Calculated properties

Formula & Space group & Case & experiment & Functional & Calculated band gap [eV] \\
\hline
ZnHgSSe & P3m1 & -3% isotropic strain within the (10$\bar{1}$0) plane & - & evGW0@r2SCAN & 1.20 \\
C4N5O3 & P-1 & at 4.5 GPa & - & HSE12 & 0.00 \\
VRuCoGa & F$\bar{4}$3m & - & - & N12 & 0.00 \\
Zr$_3$TaCr$_8$ & R3m & - & - & HISS & 0.00 \\
Ba$_2$CdAs$_2$ & Ibam & keeping the Ba$_2$MgAs$_2$ lattice & - & DFT-HSE06 & 1.28 \\
Zr$_2$CoNiPb$_2$ & P$\bar{4}$m2 & - & - & DFT-r2SCAN & 0.00 \\
Pb$_5$Se$_5$O & C2/m & - & - & DFT-HSE06 & 0.00 \\
CaAu$_4$P$_2$ & Cmmm & - & - & DFT-HSE06 & 0.00 \\
CaCd$_2$P$_2$ & P$\bar{3}$m1 & +1% isotropic strain within the (0001) plane & unstrained CaCd2P2 (P-3m1): band gap = 1.58 eV (powder, photoluminescence) & PBE0@PBE & 2.22 \\
CBr$_2$Te$_4$ & Pna2$_1$ & - & - & DFT-HSE06 & 1.40 \\
La$_6$GeTe$_3$S$_2$ & C2/m & [010] axis strained uniaxially by +1.2% & - & EV93 & 0.00 \\
NiBaO2 & Cmcm & +0.8% biaxial strain in the (100) plane & - & DFT-PBEsol & 0.36 \\
ScWN$_3$ & R3c & keeping the YWN$_3$ lattice & - & DFT-HSE06 & 2.38 \\
CaNiSi$_2$ & P6$_3$/mmc & [0001] axis strained uniaxially by +2% & - & r2SCAN+rVV10 & 0.00 \\
WMnFeGa & P4$_2$22 & at 5 gigapascals & - & LAK & 0.00 \\
Cs$_2$InCl$_5$ & P4/mmm & - & - & MN12-SX & 3.81 \\
MgPbMn2Te4 & R3m & on the lattice of MgHgMn2Te4 & - & HSE12s & 1.44 \\
Os9O10 & P-1 & - & - & DFT-HSE06 & 0.00 \\
LiAlO2 & P63/mmc & - & - & M05-2X & 8.61 \\
Hf$_5$Mn$_4$Cu & P4/mmm & [110] axis strained uniaxially by +2.4% & - & DFT-HSE06 & 0.00 \\
K2TiFCl4 & P4/mmm & - & - & DFT-HSE06 & 2.69 \\
Na2InAlTe4 & I-4 & - & - & DFT-HSE06 & 2.56 \\
C$_{22}$H$_{16}$N$_2$ & P2$_1$/c & - & - & non-SCC DFTB+LJ (tight binding) & 2.86 \\
OsSn$_2$ & Fmmm & - & - & DFT-r2SCAN & 0.00 \\